First-principles data

| compound | space group | functional | remark | cell volume per atom [Å^3/atom] | experiment |
|---|---|---|---|---|---|
| Sr$_{3}$SiO | Imma, no. 74 | B1WC | - | 24.9 | Sr3SiO (Pnma): volume = 25.54 Å³/atom (diffraction) |
| Zn$_{2}$Au$_{2}$Ti | Cmcm, no. 63 | GGA-PBEsol | - | 15.5 | - |
| TlHgKTe | F$\bar{4}$3m, no. 216 | PET-MAD-S 1.6 (machine-learned potential) | - | 34.1 | - |
| AgInTeSe | I212121 | LDA | - | 28.9 | - |
| Nb$_{2}$YO$_{6}$ | C2/m, no. 12 | SevenNet-0 (machine-learned potential) | - | 14.0 | - |
| Ni$_{4}$Co | C2/m, no. 12 | vdW-DF2 | - | 11.7 | - |
| Tl$_{3}$Fr$_{2}$I$_{5}$ | C2/m, no. 12 | HSE | - | 52.8 | - |
| CdLi$_{2}$Sb | Fm$\bar{3}$m, no. 225 | MACE-MPA-0 (machine-learned potential) | - | 20.4 | - |
| CoFe$_{2}$Si | I4/mmm, no. 139 | r²SCAN | doubtful | 11.2 | - |
| Ag$_{3}$CuN$_{4}$C$_{4}$O$_{4}$ | P$\bar{1}$, no. 2 | rev-vdW-DF2 | - | 15.1 | - |
| InScYN$_{3}$ | Pmmn, no. 59 | GGA-PBEsol | - | 12.7 | - |
| CrLaCl$_{6}$ | Fm$\bar{3}$m, no. 225 | PBEsol+U | - | 32.4 | - |
| NiSnBi | R-3m | SevenNet-l3i5 (machine-learned potential) | - | 23.8 | - |
| AuPd$_{2}$Hf | P4/mmm, no. 123 | GGA-PBEsol | - | 16.6 | - |
| Ga$_{3}$AgBa | I4mm, no. 107 | GGA-PBEsol | - | 22.2 | - |
| Zr$_{3}$HfO$_{8}$ | I$\bar{4}$2m, no. 121 | r²SCAN | - | 11.2 | - |
| Ta2MoGe2Si4 | C2 | r²SCAN | - | 14.6 | - |
| Ga$_{3}$In$_{2}$P$_{3}$S$_{3}$ | Pmm2, no. 25 | GGA-PBEsol | - | 22.8 | - |
| Nb$_{3}$TaSeS$_{11}$ | Pm, no. 6 | r2SCAN+D3(BJ) | - | 18.9 | - |
| Al$_{2}$NiPtTi$_{2}$ | P$\bar{6}$m2, no. 187 | EAM (force field) | - | 15.8 | - |
| GaRbSbH | P3m1, no. 156 | HSE | - | 26.7 | - |
| Y$_{2}$SrF$_{8}$ | C2/m, no. 12 | r²SCAN | - | 13.2 | - |
| ZnIrLa | Imma, no. 74 | PET-OMAD-S (machine-learned potential) | - | 18.7 | - |
| Bi$_{3}$Sb$_{5}$O$_{4}$S$_{8}$ | Imm2, no. 44 | rev-vdW-DF2 | - | 20.8 | - |